KLiNb<sub>2</sub>O<sub>6</sub> (space group R32, no. 155), 16 GPa; r2SCAN; theoretical minimum direct band gap 2.663 eV
Al₂LuO₆Y (space group No. 155), (0001) biaxial strain, ε = +2%; PBE; theoretical minimum direct band gap 4.824 eV
ZnSnO<sub>3</sub> (space group R32, no. 155); GW (G₀W₀@PBE); theoretical minimum direct band gap 2.489 eV [measured: ZnSnO3 (R-3): optical gap 3.7 eV (at an unstated temperature, by optical absorption)]
GaAl<sub>3</sub>P<sub>3</sub>As (space group Cm, no. 8), -1% (001) biaxial strain; HSE06@PBE; theoretical minimum direct band gap 2.432 eV
KCaCO<sub>3</sub>F (space group P-6m2, no. 187), -1.2% (0001) biaxial strain; WC; theoretical minimum direct band gap 4.660 eV
TiSi<sub>3</sub>C<sub>4</sub> (space group P-4m2, no. 115); PBEsol; theoretical minimum direct band gap 1.265 eV
GeSi<sub>3</sub>O<sub>8</sub> (space group Immm, no. 71), 2 GPa; PBE0@PBE; theoretical minimum direct band gap 6.757 eV
ScAl2BN4 (space group P3m1), on the lattice of GaAl2BN4; PBE; theoretical minimum direct band gap 2.324 eV
alpha-quartz GeO2 (space group P3221); HSE06; theoretical minimum direct band gap 5.546 eV [measured: band gap 6.6 eV (hexagonal, quartz type)]
PbFCl-type SrFCl, -1.5% strain applied along the [100] axis; PBE0@PBE; theoretical minimum direct band gap 8.072 eV
Hf3ZrO8 (space group P-42m), +2.4% biaxial strain in the (001) plane, other dimensions held; PBE; theoretical minimum direct band gap 4.199 eV
BaPbTi<sub>2</sub>O<sub>6</sub> (space group Fm-3m, no. 225); GW (G₀W₀@PBE); theoretical minimum direct band gap 3.257 eV
In3GaSe4 (space group Cm), +1.2% uniaxial strain along [010]; RPBE; theoretical minimum direct band gap 0.355 eV
polar orthorhombic ZrO<sub>2</sub>; mBJ; theoretical minimum direct band gap 4.947 eV [measured: ZrO2 (monoclinic, P21/c): smallest direct gap 5.3 eV (electron energy loss spectroscopy)]
CaO; PBEsol; theoretical minimum direct band gap 3.920 eV [measured: smallest direct gap 6.88 eV (NaCl type, single crystal, 2 K, direct gap at X point)]
SnBiInTe<sub>4</sub>, two-dimensional (2D) nanosheet, biaxially strained in plane by +0.75%; LDA; theoretical minimum direct band gap 0.630 eV
LiC (space group Immm), -0.75% biaxial strain in the (100) plane; LDA; theoretical minimum direct band gap 3.381 eV
Sn<sub>8</sub>S<sub>3</sub>Se<sub>3</sub>Te<sub>2</sub> (space group Pm, no. 6), +3% strain applied along the [100] axis; optB88-vdW; theoretical minimum direct band gap 0.789 eV
PbZnTe2 (space group P3m1); optB86b-vdW; theoretical minimum direct band gap 1.252 eV
Sn<sub>3</sub>GeO<sub>4</sub> (space group Cm, no. 8), 3 GPa; HSE06@PBE; theoretical minimum direct band gap 2.304 eV
HfSiO<sub>4</sub> (space group R-3m, no. 166); HSE06; theoretical minimum direct band gap 3.168 eV
NaPt2S3 (space group R-3m); r2SCAN; theoretical minimum direct band gap 1.213 eV
Sc2Pb2S5, sheet; WC+SOC; theoretical minimum direct band gap 1.248 eV
monoclinic InSe (space group C2/m, no. 12); r²SCAN+D4; theoretical minimum direct band gap 1.659 eV [measured: InSe (rhombohedral, R3m): smallest direct gap 1.35 eV]
HfSi2O6 (space group C222), on the lattice of GeSi2O6; HSE06@PBE; theoretical minimum direct band gap 6.587 eV
Hf<sub>3</sub>TiS<sub>8</sub>, two-dimensional (2D) nanosheet, biaxially strained in plane by +1%; HSE06+D3(BJ); theoretical minimum direct band gap 1.549 eV
rutile TiO2 (space group P42/mnm), -1% biaxial strain in the (001) plane; GW (G₀W₀@PBE); theoretical minimum direct band gap 3.247 eV [measured: unstrained TiO2 (rutile, P42/mnm): smallest direct gap 3.2 eV]
Hf<sub>2</sub>N<sub>2</sub>O (space group I4/mmm, no. 139), 4.5 GPa; HSE06@PBE; theoretical minimum direct band gap 3.518 eV
Pb2TiZrO6 (space group Amm2); optB86b-vdW; theoretical minimum direct band gap 2.234 eV
wurtzite ZnS (space group P6<sub>3</sub>mc, no. 186), [0001] axis strained by +1%, remaining dimensions unchanged; PBEsol; theoretical minimum direct band gap 2.087 eV [measured: unstrained ZnS (2H, P63mc): band gap 3.91 eV (2 K, gap at Gamma)]
CdZnSSe (space group P3m1, no. 156), +2% (0001) biaxial strain, out-of-plane dimension fixed; HSE06@PBE; theoretical minimum direct band gap 1.408 eV [measured: Cd0.5Zn0.5S0.5Se0.5 (wurtzite, P63mc): band gap 2.45 eV (film, 300 K, optical transmission)]
Al<sub>6</sub>P<sub>4</sub>SbAs (space group Cm, no. 8); PBE0; theoretical minimum direct band gap 2.515 eV